Relaxed structures from a DFT study of interstitial N in HfSiO4 (I41/amd)

They can include metastable forms and reference structures, such as a clean host or a free molecule. Learned potentials proposed many of the starting structures, and made any amorphous part.

A periodic cell (Hf16NO64Si16, charge +1), relaxed in r2SCAN with forces of up to 0.38 eV/Å left:
97
Lattice="6.5812 -6.5812 5.9708 6.5812 6.5812 5.9708 -6.5812 -6.5812 5.9708" pbc="T T T"
O -1.241 -1.646 2.663
O 1.201 -1.642 2.664
Si -0.021 -1.65 3.741
Hf 3.246 1.637 3.751
O 3.272 -2.83 4.189
O 3.266 -0.414 4.156
O 0.01 -2.88 4.806
O -0.037 -0.439 4.828
Hf -0.041 -4.953 5.233
Si 3.277 -1.605 5.256
O -4.528 -4.938 5.64
O -2.099 -4.931 5.642
O 4.462 1.646 5.645
O 2.039 1.655 5.643
O 2.059 -4.926 5.66
O 4.482 -4.915 5.667
O 2.063 -1.63 6.326
O 4.498 -1.613 6.319
Si -3.316 -4.96 6.714
Si 3.268 -4.924 6.75
Hf 0.006 -1.678 6.736
Hf 6.558 -1.654 6.731
Si 3.249 1.659 6.727
Hf 6.555 4.928 6.725
O -0.056 -6.173 7.125
O 6.565 -6.157 7.129
O -0.01 -3.752 7.109
O 6.561 -3.728 7.137
O 6.594 0.43 7.127
O 6.55 2.862 7.155
O -3.316 -6.167 7.797
O 3.264 -6.145 7.807
O -3.333 -3.764 7.817
O 3.269 -3.703 7.808
O 3.262 0.449 7.811
O 3.262 2.877 7.797
Hf -3.312 -8.189 8.226
Hf 3.267 -8.219 8.211
Si -0.044 -4.956 8.201
Si 6.556 -4.945 8.216
Hf 3.276 -1.62 8.229
Si 6.574 1.638 8.218
O -1.246 -8.237 8.645
O 1.193 -8.233 8.624
O -1.201 -1.815 8.633
O 1.218 -1.657 8.646
O 7.77 -1.709 8.635
O 5.347 -1.634 8.626
O 1.177 -4.958 9.26
O -1.26 -4.941 9.287
O 5.336 -4.946 9.291
O 7.768 -4.949 9.302
O 5.363 1.634 9.302
O 7.823 1.62 9.277
Si -0.017 -8.234 9.712
Hf 3.255 -4.909 9.662
Si -0.008 -1.682 9.714
Si 6.556 -1.665 9.712
Hf 3.269 1.656 9.7
Hf 9.852 1.737 9.849
O 3.265 -9.437 10.104
O 3.269 -6.983 10.146
O 9.841 -2.858 10.143
O 3.295 -2.83 10.103
O 3.275 -0.403 10.132
O 9.856 -0.411 10.082
O -0.018 -9.447 10.798
O -0.01 -7.013 10.788
O -0.027 -2.869 10.819
O 6.546 -2.874 10.798
O -0.032 -0.439 10.771
O 6.568 -0.441 10.782
Hf -0.001 -11.53 11.21
Si 3.291 -8.232 11.183
Hf -0.077 -4.936 11.178
Hf 6.552 -4.947 11.206
Si 3.274 -1.626 11.197
Si 9.848 -1.612 11.198
O 1.978 -4.721 11.504
O 4.437 -4.856 11.594
O 4.513 -8.312 12.255
O 2.085 -8.219 12.283
O 2.059 -1.665 12.282
O 4.477 -1.658 12.293
O 8.63 -1.617 12.271
O 11.061 -1.614 12.278
Si 3.165 -4.686 12.554
Hf 6.557 -1.661 12.694
O 6.618 -6.168 13.119
O 6.536 -3.734 13.111
N 2.918 -6.208 13.49
O 4.155 -6.486 13.657
O 3.265 -3.74 13.835
Hf 3.264 -8.36 14.233
Si 6.558 -4.947 14.192
O 5.319 -4.949 15.269
O 7.764 -4.923 15.28

A periodic cell (Hf16NO64Si16, charge +1), relaxed in r2SCAN with forces of up to 0.48 eV/Å left:
97
Lattice="6.5812 -6.5812 5.9708 6.5812 6.5812 5.9708 -6.5812 -6.5812 5.9708" pbc="T T T"
O -0.005 -0.223 1.767
O -1.242 -1.883 2.684
O 1.239 -1.876 2.683
Si -0.001 -1.711 3.732
Hf 3.304 1.65 3.738
O 3.259 -0.439 4.124
O 3.339 -2.878 4.155
O -0.001 -0.425 4.736
O 0.001 -2.874 4.866
Si 3.287 -1.646 5.218
Hf -0.001 -4.927 5.258
O -2.101 -4.942 5.642
O 2.104 -4.941 5.641
O 2.079 1.624 5.641
O 4.515 1.63 5.628
O -4.558 -4.933 5.66
O 4.559 -4.934 5.662
O 2.071 -1.65 6.297
O 4.506 -1.609 6.29
Hf 6.582 4.622 6.631
Si -3.317 -4.936 6.72
Si 3.318 -4.937 6.721
Hf -0.001 -1.651 6.711
Hf 6.582 -1.544 6.653
Si 3.298 1.631 6.713
O 0 -6.144 7.12
O 0.002 -3.715 7.149
O 6.577 -3.48 7.11
O 6.58 0.403 7.139
O 6.585 2.728 7.091
N 6.587 -5.722 7.156
O -3.367 -6.155 7.798
O 3.366 -6.156 7.799
O -3.295 -3.716 7.793
O 3.296 -3.717 7.795
O 3.308 0.425 7.801
O 3.289 2.848 7.79
Hf -3.292 -8.246 8.205
Hf 3.289 -8.248 8.207
Si 0 -4.939 8.206
Hf 3.29 -1.639 8.209
Si 6.582 1.58 8.242
Si 6.583 -4.45 8.358
O -1.22 -8.211 8.589
O 1.219 -8.209 8.588
O -1.216 -1.617 8.617
O 1.216 -1.615 8.618
O 5.354 -1.61 8.646
O 7.808 -1.611 8.647
O -1.221 -4.963 9.276
O 1.22 -4.963 9.277
O 5.352 -4.742 9.333
O 7.812 -4.736 9.334
O 5.366 1.633 9.301
O 7.797 1.63 9.302
Si 0 -8.219 9.65
Hf 3.276 -4.932 9.711
Si 0 -1.617 9.693
Si 6.58 -1.596 9.709
Hf 3.299 1.639 9.694
Hf 9.863 1.64 9.691
O 3.241 -9.461 10.125
O 3.325 -7.02 10.094
O 3.263 -2.861 10.114
O 9.901 -2.86 10.114
O 3.264 -0.419 10.126
O 9.901 -0.42 10.126
O 0.001 -9.426 10.719
O -0.002 -7.003 10.734
O -0.001 -2.912 10.709
O 6.579 -2.826 10.787
O -0.003 -0.452 10.833
O 6.581 -0.398 10.798
Hf 0.002 -11.461 11.06
Si 3.294 -8.228 11.187
Hf 0.001 -4.987 11.152
Hf 6.581 -4.933 11.222
Si 3.274 -1.645 11.191
Si 9.887 -1.645 11.193
O 2.066 -4.955 11.6
O 4.502 -4.954 11.612
O 2.075 -8.188 12.26
O 4.509 -8.232 12.267
O 2.051 -1.676 12.27
O 11.111 -1.678 12.273
O 4.49 -1.638 12.268
O 8.67 -1.638 12.268
Si 3.283 -4.95 12.685
Hf 6.58 -1.631 12.662
O 6.579 -6.154 13.065
O 6.583 -3.717 13.082
O 3.275 -6.157 13.771
O 3.288 -3.732 13.76
Si 6.581 -4.944 14.141
Hf 3.29 -8.223 14.177
O 5.364 -4.951 15.221
O 7.798 -4.955 15.22

A periodic cell (Hf16NO64Si16, atomic moments summing to 0.8 μB), relaxed in r2SCAN with forces of up to 0.43 eV/Å left:
97
Lattice="6.5812 -6.5812 5.9708 6.5812 6.5812 5.9708 -6.5812 -6.5812 5.9708" pbc="T T T"
O -1.214 -1.65 2.667
O 1.213 -1.651 2.667
Si 0.001 -1.66 3.744
Hf 3.28 1.629 3.749
O 3.291 -2.875 4.151
O 3.313 -0.45 4.158
O 0.008 -2.877 4.819
O 0.009 -0.465 4.842
Hf 0.005 -4.921 5.243
Si 3.303 -1.664 5.237
O 2.092 1.571 5.646
O 4.512 1.652 5.649
O -4.495 -4.949 5.652
O -2.064 -4.939 5.661
O 2.077 -4.936 5.659
O 4.513 -4.928 5.654
O 2.092 -1.664 6.321
O 4.521 -1.671 6.312
Si -3.285 -4.938 6.736
Si 3.298 -4.938 6.734
Hf 0.025 -1.644 6.731
Hf 6.603 -1.639 6.701
Si 3.295 1.621 6.728
Hf 6.573 4.933 6.721
O 6.572 -6.16 7.104
O 0.011 -3.719 7.144
O 6.561 0.449 7.124
O 6.58 2.874 7.148
O 0.005 -6.146 7.167
O 6.614 -3.721 7.166
O 3.287 -6.162 7.802
O -3.286 -6.143 7.826
O -3.294 -3.716 7.804
O 3.31 -3.727 7.821
O 3.31 0.412 7.815
O 3.276 2.844 7.801
Hf -3.304 -8.223 8.227
Hf 3.296 -8.238 8.214
Si 6.589 -4.97 8.21
Si 0.006 -4.923 8.236
Hf 3.314 -1.658 8.236
Si 6.582 1.654 8.216
O 7.863 -1.462 8.532
O 1.21 -8.229 8.641
O -1.193 -1.646 8.626
O 1.234 -1.644 8.632
O 5.424 -1.609 8.617
O -1.206 -8.234 8.654
O 7.814 -5.061 9.265
O 5.37 -5.018 9.282
O -1.216 -4.932 9.303
O 1.222 -4.937 9.308
O 5.373 1.638 9.302
O 7.798 1.633 9.296
Si 6.688 -1.499 9.616
Si 0.009 -8.233 9.731
Hf 3.303 -4.959 9.727
Si 0.018 -1.646 9.709
Hf 3.298 1.631 9.712
Hf 9.882 1.634 9.715
O 3.316 -9.464 10.117
O 3.282 -7.043 10.096
O 9.851 -2.86 10.119
O 3.307 -0.442 10.13
O 9.892 -0.432 10.145
O 3.247 -2.869 10.157
N 7.015 -2.933 10.541
O 0.013 -9.451 10.798
O 0.004 -7.016 10.799
O -0.001 -2.859 10.788
O 0.001 -0.432 10.782
O 6.57 -0.435 10.819
O 5.705 -3.054 10.92
Hf 0.009 -11.529 11.208
Si 3.313 -8.244 11.187
Hf 6.583 -4.983 11.212
Hf -0.002 -4.927 11.21
Si 9.862 -1.655 11.212
Si 3.284 -1.641 11.227
O 4.468 -5.112 11.62
O 2.055 -4.949 11.636
O 2.094 -8.242 12.249
O 4.526 -8.233 12.273
O 11.077 -1.667 12.29
O 2.054 -1.639 12.292
O 8.641 -1.639 12.294
O 4.457 -1.545 12.363
Si 3.281 -4.971 12.702
Hf 6.558 -1.61 12.778
O 6.595 -6.152 13.127
O 6.617 -3.708 13.129
O 3.287 -6.157 13.81
O 3.315 -3.727 13.754
Hf 3.334 -8.224 14.173
Si 6.596 -4.93 14.198
O 5.377 -4.928 15.273
O 7.807 -4.944 15.28

A periodic cell (Hf16NO64Si16, charge +1), relaxed in r2SCAN with forces of up to 0.31 eV/Å left:
97
Lattice="6.5812 -6.5812 5.9708 6.5812 6.5812 5.9708 -6.5812 -6.5812 5.9708" pbc="T T T"
O 1.198 -1.632 2.648
O -1.229 -1.714 2.664
Si -0.012 -1.64 3.743
Hf 3.357 1.657 3.751
O 3.3 -2.854 4.13
O 3.292 -0.42 4.14
O 0.011 -2.843 4.824
O 0.009 -0.39 4.779
Hf 0.009 -4.912 5.228
Si 3.298 -1.64 5.216
O -2.086 -4.935 5.625
O 2.094 -4.911 5.619
O 4.539 -4.931 5.626
O 4.54 1.653 5.641
O -4.547 -4.951 5.654
O 2.103 1.634 5.669
O 2.087 -1.639 6.303
O 4.526 -1.643 6.284
Si -3.296 -4.931 6.711
Si 3.302 -4.933 6.705
Hf 0.012 -1.626 6.716
Hf 6.592 -1.595 6.701
Si 3.324 1.638 6.728
Hf 6.596 4.815 6.667
O 0.014 -6.121 7.116
O 0.017 -3.692 7.131
O 6.598 -3.727 7.064
O 6.596 0.427 7.131
O 6.611 2.829 7.111
O 5.708 -6.45 7.208
N 6.942 -6.196 7.412
O 3.249 -6.156 7.778
O -3.314 -6.139 7.801
O -3.272 -3.707 7.774
O 3.324 -3.721 7.787
O 3.339 0.421 7.805
O 3.291 2.842 7.819
Hf -3.278 -8.223 8.199
Hf 3.277 -8.248 8.195
Si 0.03 -4.91 8.2
Hf 3.303 -1.648 8.205
Si 6.595 1.635 8.214
Si 6.697 -4.671 8.346
O -1.216 -8.184 8.607
O 1.218 -8.196 8.602
O 7.801 -1.653 8.615
O -1.2 -1.603 8.623
O 1.23 -1.604 8.624
O 5.383 -1.645 8.606
O -1.182 -4.921 9.283
O 1.242 -4.917 9.283
O 5.422 -4.843 9.301
O 5.379 1.663 9.286
O 7.808 1.657 9.287
O 7.883 -4.712 9.395
Si 0.004 -8.173 9.671
Hf 3.309 -4.935 9.693
Si 0.015 -1.599 9.701
Si 6.587 -1.614 9.701
Hf 3.32 1.642 9.695
Hf 9.864 1.647 9.688
O 3.27 -9.449 10.122
O 3.32 -7.007 10.1
O 3.312 -2.862 10.101
O 9.885 -2.857 10.079
O 3.291 -0.427 10.117
O 9.892 -0.426 10.128
O 0.007 -9.4 10.738
O 0.012 -6.982 10.772
O 0.023 -2.845 10.755
O 6.567 -2.819 10.794
O 0.009 -0.397 10.816
O 6.588 -0.391 10.766
Hf 0.009 -11.412 11.044
Si 3.301 -8.219 11.187
Hf 0.034 -4.929 11.177
Hf 6.607 -4.898 11.234
Si 3.303 -1.652 11.187
Si 9.868 -1.669 11.183
O 2.094 -4.938 11.596
O 4.525 -4.933 11.608
O 2.078 -8.21 12.262
O 4.52 -8.214 12.266
O 11.062 -1.803 12.264
O 2.092 -1.695 12.268
O 4.514 -1.622 12.271
O 8.645 -1.644 12.255
Si 3.306 -4.933 12.682
Hf 6.584 -1.609 12.668
O 6.596 -6.132 13.088
O 6.593 -3.691 13.09
O 3.295 -6.145 13.769
O 3.3 -3.716 13.762
Si 6.593 -4.913 14.148
Hf 3.306 -8.222 14.173
O 5.379 -4.904 15.23
O 7.803 -4.912 15.238

A periodic cell (Hf42NO168Si42, charge -3), relaxed in r2SCAN with forces of up to 0.11 eV/Å left:
253
Lattice="-13.1625 0 5.9708 -6.5812 -13.1625 0 3.2906 3.2906 14.927" pbc="T T T"
O -4.516 -8.228 0.301
Si -3.298 -4.949 0.751
O -7.511 -12.691 1.174
O -6.65 -10.264 1.214
O -10.007 -12.734 1.825
O -3.299 -6.174 1.821
O -3.311 -3.739 1.837
Si -6.491 -11.692 2.103
Si -6.588 -4.947 2.234
Hf -3.262 -1.64 2.217
O -5.374 -8.216 2.649
O -5.363 -1.653 2.645
O -7.815 -8.193 2.663
O -1.221 -1.67 2.7
O -11.956 -11.498 3.337
O -7.803 -4.94 3.316
O -5.373 -4.948 3.316
O -7.746 -11.533 3.352
Hf -9.839 -11.529 3.715
Si -6.59 -8.222 3.726
Hf -3.293 -4.951 3.715
Hf -9.879 -4.937 3.731
Si -6.572 -1.643 3.73
O -9.874 -9.442 4.142
O -3.297 -7.017 4.144
O -9.851 -2.868 4.13
O -3.296 -2.878 4.149
O -3.286 -0.438 4.145
O -9.881 -7.008 4.151
O -13.207 -9.426 4.817
O -6.589 -9.419 4.823
O -13.17 -6.989 4.824
O -6.584 -7.002 4.808
O -6.568 -2.867 4.803
O -6.579 -0.434 4.819
O -0.011 -0.468 4.859
Hf -6.602 -11.52 5.163
Si -9.885 -8.23 5.222
Hf -6.582 -4.935 5.218
Si -9.861 -1.662 5.227
Si -3.293 -1.656 5.217
Hf -13.287 -11.524 5.251
Hf -13.164 -4.859 5.262
O -11.143 -11.521 5.65
O -8.69 -11.518 5.64
O -11.077 -4.935 5.635
O -8.651 -4.937 5.64
O -4.512 -4.943 5.634
O -2.077 -4.946 5.637
O -15.388 -11.66 5.675
O -15.253 -8.239 6.315
O -11.102 -8.234 6.302
O -8.67 -8.225 6.304
O -4.509 -8.232 6.301
O -11.034 -1.754 6.334
O -8.621 -1.668 6.281
O -4.508 -1.65 6.303
O -2.083 -1.662 6.309
Si -16.836 -11.67 6.727
Si -9.918 -11.52 6.705
Hf -13.183 -8.206 6.712
Hf -6.59 -8.235 6.706
Si -9.868 -4.933 6.722
Si -3.296 -4.939 6.711
Hf -6.584 -1.642 6.717
Hf -13.08 -1.289 6.773
N -18.46 -12.452 6.932
O -13.215 -10.299 7.125
O -6.602 -10.291 7.134
O -6.588 -6.155 7.128
O -13.17 -6.136 7.145
O -13.145 -3.68 7.12
O -6.572 -3.723 7.124
O -0.018 0.416 7.147
O -6.601 0.421 7.155
O -16.604 -10.376 7.812
O -9.891 -10.304 7.796
O -9.882 -6.162 7.79
O -3.295 -6.155 7.788
O -9.846 -3.738 7.819
O -3.296 -3.724 7.792
O -3.304 0.427 7.796
O -9.62 0.396 7.906
Si -13.191 -11.508 8.214
Si -6.596 -11.514 8.199
Hf -16.481 -8.309 8.186
Hf -9.884 -8.231 8.204
Hf -3.3 -8.233 8.206
Si -13.164 -4.885 8.195
Si -6.584 -4.937 8.204
Hf -9.854 -1.615 8.225
Hf -3.292 -1.646 8.202
O -14.396 -8.242 8.623
O -11.961 -8.229 8.621
O -7.815 -8.224 8.615
O -5.382 -8.224 8.613
O -7.781 -1.691 8.629
O -5.354 -1.648 8.631
O -1.223 -1.646 8.627
O -11.931 -1.603 8.677
O -14.357 -11.462 9.339
O -11.948 -11.51 9.275
O -14.378 -4.923 9.29
O -11.95 -4.927 9.292
O -7.796 -4.937 9.288
O -5.365 -4.934 9.28
O -1.231 1.647 9.284
O 1.204 1.647 9.281
O -18.56 -11.556 9.371
Hf -16.473 -11.544 9.68
Hf -9.882 -11.516 9.695
Si -13.179 -8.228 9.699
Si -6.598 -8.226 9.695
Hf -9.877 -4.931 9.694
Hf -3.293 -4.945 9.703
Si -13.165 -1.665 9.729
Si -6.573 -1.653 9.706
Si -0.006 -1.636 9.705
O -16.452 -9.452 10.114
O -9.884 -9.441 10.112
O -9.883 -7.01 10.112
O -3.302 -7.014 10.091
O -9.872 -2.875 10.136
O -3.288 -2.862 10.116
O -3.293 -0.429 10.114
O -9.862 -0.441 10.17
O -13.156 -9.433 10.792
O -6.614 -9.45 10.759
O -13.176 -7.009 10.776
O -6.607 -6.997 10.757
O -13.15 -2.885 10.799
O -6.573 -2.863 10.791
O -6.584 -0.43 10.779
O -0.009 -0.415 10.773
Hf -13.176 -11.51 11.189
Si -16.456 -8.234 11.187
Si -9.879 -8.225 11.195
Si -3.315 -8.238 11.181
Hf -13.168 -4.941 11.19
Hf -6.591 -4.938 11.191
Si -9.872 -1.665 11.218
Si -3.291 -1.645 11.194
Hf -0.007 1.661 11.196
O -17.684 -11.524 11.63
O -15.229 -11.522 11.631
O -11.097 -4.944 11.616
O -8.668 -4.928 11.604
O -4.513 -4.931 11.592
O -2.077 -4.949 11.612
O -4.513 1.644 11.605
O -2.085 1.648 11.607
O 2.066 1.659 11.594
O -4.565 -8.235 12.19
O -15.24 -8.233 12.271
O -11.099 -8.224 12.269
O -8.67 -8.225 12.276
O -11.085 -1.672 12.301
O -8.653 -1.664 12.296
O -4.51 -1.639 12.269
O -2.075 -1.634 12.271
Hf -13.166 -8.228 12.69
Hf -6.569 -8.208 12.689
Si -9.878 -4.939 12.69
Si -3.304 -4.939 12.687
Hf -13.168 -1.64 12.694
Hf -6.579 -1.641 12.691
Hf 0.001 -1.631 12.693
Si -9.881 1.636 12.684
Si -3.298 1.644 12.689
O -13.159 -10.302 13.104
O -6.583 -10.301 13.103
O -13.17 -6.156 13.102
O -6.63 -6.113 13.064
O -13.173 -3.722 13.104
O -6.588 -3.702 13.108
O -6.581 0.426 13.103
O -0.006 0.436 13.088
O -3.3 -3.701 13.741
O -16.456 -10.307 13.762
O -9.884 -10.302 13.769
O -9.88 -6.154 13.77
O -3.347 -6.133 13.772
O -9.872 -3.724 13.774
O -9.874 0.42 13.771
O -3.3 0.426 13.764
Hf -9.865 -8.228 14.19
Si -13.171 -4.937 14.179
Si -6.594 -4.928 14.176
Hf -3.289 -1.655 14.185
Hf -9.872 -1.647 14.196
Si -6.579 1.643 14.183
Si 0.013 1.642 14.186
Hf -3.216 -8.237 14.305
O -5.446 -8.08 14.483
O -14.384 -8.233 14.586
O -11.953 -8.225 14.582
O -7.826 -8.224 14.613
O -11.949 -1.645 14.603
O -7.798 -1.641 14.6
O -5.369 -1.641 14.592
O -1.224 -1.634 14.595
O -11.947 -4.926 15.249
O -1.229 1.632 15.243
O -14.389 -4.932 15.254
O -7.808 -4.941 15.261
O -5.385 -4.919 15.259
O -7.802 1.642 15.251
O -5.363 1.638 15.259
O 1.208 1.599 15.272
Si -13.165 -8.229 15.67
Si -6.56 -8.233 15.662
Hf -3.304 -4.987 15.664
Hf -9.872 -4.935 15.682
Si -6.581 -1.642 15.678
Hf -3.287 1.648 15.682
Hf -9.881 1.65 15.667
O -16.479 -9.444 16.045
O -9.894 -9.439 16.097
O -9.892 -7.005 16.098
O -9.864 -2.853 16.088
O -3.299 -2.865 16.076
O -9.878 -0.428 16.09
O -3.3 -0.431 16.089
O -13.151 -9.456 16.726
O -13.158 -6.994 16.721
O -6.584 -0.424 16.75
O -6.552 -7.015 16.755
O -6.588 -2.861 16.753
O -13.168 -2.849 16.754
Si -9.869 -8.222 17.187
Hf -13.15 -4.922 17.158
Hf -6.577 -4.949 17.167
Si -9.873 -1.64 17.176
Hf -6.591 1.663 17.174
O -11.063 -4.878 17.551
O -8.651 -4.935 17.593
O -8.67 1.656 17.554
O -4.507 1.654 17.587
O -15.238 -8.268 18.169
O -11.098 -1.635 18.241
O -8.651 -1.642 18.243
O -11.094 -8.22 18.264
Hf -13.183 -8.17 18.682
Si -9.876 -4.913 18.669
Si -9.878 1.65 18.652
O -13.009 -6.053 18.971
O -13.177 -3.68 19.086
O -6.65 2.85 19.077
O -9.857 0.427 19.692
O -9.88 2.886 19.704
Si -13.157 -4.928 20.135
O -14.322 -7.686 20.297
O -11.957 -1.639 20.566

A periodic cell (Hf42NO168Si42, charge -1), relaxed in r2SCAN:
253
Lattice="-13.1625 0 5.9708 -6.5812 -13.1625 0 3.2906 3.2906 14.927" pbc="T T T"
O -4.507 -8.227 0.334
Si -3.297 -4.935 0.745
O -7.5 -12.749 0.891
O -6.617 -10.29 1.196
O -9.938 -12.721 1.789
O -3.291 -6.155 1.822
O -3.315 -3.73 1.838
Si -6.584 -4.94 2.234
Hf -3.283 -1.641 2.215
Si -6.506 -11.5 2.288
O -5.36 -1.649 2.645
O -7.804 -8.213 2.654
O -5.367 -8.226 2.66
O -1.205 -1.632 2.657
O -7.757 -11.551 3.339
O -11.947 -11.511 3.316
O -7.801 -4.938 3.314
O -5.37 -4.94 3.317
O -5.336 -11.359 3.418
Hf -9.857 -11.519 3.712
Si -6.588 -8.219 3.735
Hf -9.875 -4.934 3.727
Hf -3.294 -4.93 3.728
Si -6.573 -1.645 3.726
O -9.866 -9.444 4.146
O -9.875 -7.01 4.142
O -3.293 -7.003 4.147
O -9.853 -2.864 4.131
O -3.287 -2.857 4.139
O -3.286 -0.424 4.128
O -13.163 -9.436 4.809
O -6.61 -9.42 4.833
O -13.164 -7.003 4.812
O -6.583 -6.999 4.811
O -6.576 -2.861 4.805
O -6.57 -0.429 4.806
O 0.039 -0.43 4.806
Hf -13.156 -11.513 5.215
Hf -6.568 -11.506 5.237
Si -9.874 -8.226 5.222
Hf -13.166 -4.92 5.235
Hf -6.582 -4.932 5.222
Si -9.868 -1.656 5.223
Si -3.286 -1.637 5.213
O -11.081 -11.516 5.627
O -8.65 -11.516 5.635
O -17.612 -11.402 5.579
O -11.084 -4.937 5.634
O -8.653 -4.937 5.635
O -4.509 -4.932 5.637
O -2.078 -4.937 5.639
O -15.206 -11.527 5.651
O -15.238 -8.22 6.302
O -11.091 -8.226 6.301
O -8.662 -8.217 6.306
O -4.51 -8.223 6.305
O -11.065 -1.723 6.31
O -8.64 -1.64 6.293
O -4.502 -1.64 6.295
O -2.073 -1.631 6.297
Si -16.444 -11.498 6.706
Si -9.868 -11.516 6.709
Hf -13.166 -8.219 6.714
Hf -6.586 -8.222 6.717
Si -9.869 -4.938 6.715
Si -3.294 -4.935 6.719
Hf -13.178 -1.59 6.717
Hf -6.58 -1.64 6.712
O -13.152 -10.293 7.129
O -6.583 -10.298 7.136
O -13.164 -6.151 7.135
O -6.582 -6.148 7.13
O -13.17 -3.719 7.118
O -6.579 -3.716 7.129
O -6.564 0.432 7.128
O 0.001 0.427 7.133
N -19.193 -12.764 7.214
O -16.434 -10.294 7.804
O -9.87 -10.3 7.791
O -9.876 -6.156 7.792
O -3.296 -6.151 7.8
O -9.847 -3.731 7.803
O -3.291 -3.717 7.794
O -9.898 0.441 7.787
O -3.29 0.432 7.793
Si -13.154 -11.512 8.204
Hf -16.457 -8.226 8.213
Hf -9.876 -8.225 8.207
Hf -3.296 -8.227 8.221
Si -13.165 -4.922 8.204
Si -6.581 -4.932 8.209
Hf -9.885 -1.651 8.197
Hf -3.29 -1.645 8.202
Si 0.002 1.644 8.211
O -14.381 -8.221 8.619
O -11.949 -8.223 8.623
O -7.804 -8.225 8.62
O -5.371 -8.229 8.621
O -7.798 -1.637 8.615
O -5.363 -1.644 8.619
O -1.218 -1.647 8.617
O -11.912 -1.766 8.669
O -14.369 -11.516 9.285
O -11.939 -11.512 9.285
O -14.381 -4.93 9.288
O -11.951 -4.931 9.29
O -7.797 -4.937 9.288
O -5.364 -4.931 9.288
O -1.216 1.643 9.287
O 1.22 1.645 9.287
Hf -16.445 -11.506 9.717
Hf -9.868 -11.516 9.697
Si -13.167 -8.223 9.7
Si -6.587 -8.23 9.701
Hf -9.875 -4.929 9.698
Hf -3.295 -4.946 9.71
Si -13.148 -1.659 9.705
Si -6.583 -1.641 9.695
Si -0.001 -1.647 9.696
O -16.433 -9.434 10.124
O -9.881 -9.442 10.109
O -9.88 -7.008 10.111
O -3.3 -7.019 10.119
O -9.845 -2.863 10.121
O -3.292 -2.865 10.113
O -9.876 -0.421 10.113
O -3.29 -0.431 10.111
O -13.167 -9.441 10.778
O -6.596 -9.448 10.774
O -13.171 -7.008 10.781
O -6.589 -7.008 10.772
O -13.191 -2.862 10.803
O -6.583 -2.856 10.776
O -6.578 -0.424 10.774
O -0.001 -0.428 10.77
Hf -13.157 -11.514 11.189
Si -16.454 -8.217 11.2
Si -9.883 -8.225 11.189
Si -3.295 -8.238 11.211
Hf -13.169 -4.933 11.195
Hf -6.589 -4.931 11.192
Si -9.867 -1.64 11.19
Si -3.292 -1.648 11.19
Hf 0.005 1.649 11.193
O -17.657 -11.522 11.64
O -15.224 -11.515 11.612
O -11.098 -4.931 11.607
O -8.669 -4.928 11.598
O -4.511 -4.945 11.612
O -2.081 -4.947 11.613
O -4.507 1.643 11.601
O 2.079 1.636 11.601
O -2.077 1.652 11.603
O -4.526 -8.253 12.261
O -15.24 -8.217 12.281
O -11.104 -8.225 12.264
O -8.672 -8.226 12.269
O -11.082 -1.651 12.274
O -8.653 -1.633 12.273
O -4.509 -1.646 12.268
O -2.077 -1.649 12.27
Hf -13.171 -8.223 12.688
Hf -6.587 -8.202 12.685
Si -3.296 -4.961 12.699
Si -9.88 -4.933 12.683
Hf -13.159 -1.644 12.683
Hf -6.582 -1.638 12.682
Hf -0.002 -1.644 12.68
Si -9.854 1.645 12.699
Si -3.293 1.643 12.684
O -13.157 -10.298 13.097
O -6.572 -10.3 13.115
O -13.169 -6.151 13.102
O -6.639 -6.109 13.058
O -13.166 -3.718 13.107
O -6.585 -3.698 13.102
O -6.575 0.433 13.095
O -0.036 0.427 13.07
O -16.438 -10.298 13.772
O -9.889 -10.303 13.761
O -3.296 -6.164 13.789
O -9.888 -6.149 13.763
O -9.872 -3.718 13.764
O -3.294 -3.726 13.763
O -9.854 0.427 13.775
O -3.297 0.423 13.758
Hf -9.889 -8.227 14.172
Si -13.169 -4.935 14.183
Si -6.594 -4.924 14.171
Hf -3.292 -1.653 14.177
Hf -9.871 -1.646 14.18
Si -6.578 1.648 14.176
Si -0.021 1.624 14.171
Hf -3.309 -8.283 14.275
O -5.484 -8.012 14.491
O -14.385 -8.226 14.595
O -11.959 -8.224 14.589
O -7.86 -8.218 14.598
O -11.946 -1.649 14.589
O -7.798 -1.642 14.591
O -5.365 -1.643 14.589
O -1.222 -1.642 14.591
O -1.244 1.642 15.243
O -14.385 -4.938 15.262
O -11.951 -4.934 15.261
O -7.806 -4.935 15.257
O -5.378 -4.928 15.253
O 1.171 1.505 15.256
O -7.794 1.647 15.252
O -5.364 1.643 15.257
Si -6.616 -8.192 15.648
Si -13.169 -8.227 15.675
Hf -3.298 -4.952 15.666
Hf -9.878 -4.938 15.672
Si -6.581 -1.643 15.669
Hf -9.867 1.646 15.673
Hf -3.294 1.646 15.672
O -16.453 -9.446 16.083
O -9.893 -9.444 16.087
O -9.889 -7.007 16.089
O -9.871 -2.864 16.082
O -3.293 -2.867 16.081
O -9.876 -0.435 16.083
O -3.295 -0.432 16.082
O -13.158 -9.447 16.747
O -13.162 -7.008 16.748
O -13.168 -2.862 16.748
O -6.584 -2.86 16.748
O -6.579 -0.428 16.746
O -6.59 -7.006 16.766
Si -9.879 -8.226 17.166
Hf -13.166 -4.937 17.169
Hf -6.582 -4.934 17.164
Si -9.874 -1.649 17.165
Hf -6.578 1.648 17.163
O -11.087 -4.922 17.575
O -8.656 -4.932 17.579
O -8.649 1.617 17.554
O -4.503 1.645 17.578
O -15.227 -8.237 18.232
O -11.09 -8.225 18.25
O -11.093 -1.651 18.24
O -8.655 -1.651 18.24
Si -9.857 1.623 18.643
Hf -13.179 -8.216 18.665
Si -9.873 -4.928 18.658
O -13.133 -6.13 19.052
O -13.173 -3.71 19.073
O -6.59 2.858 19.076
O -9.868 0.41 19.715
O -9.815 2.843 19.698
Si -13.164 -4.931 20.149
O -11.956 -1.645 20.56
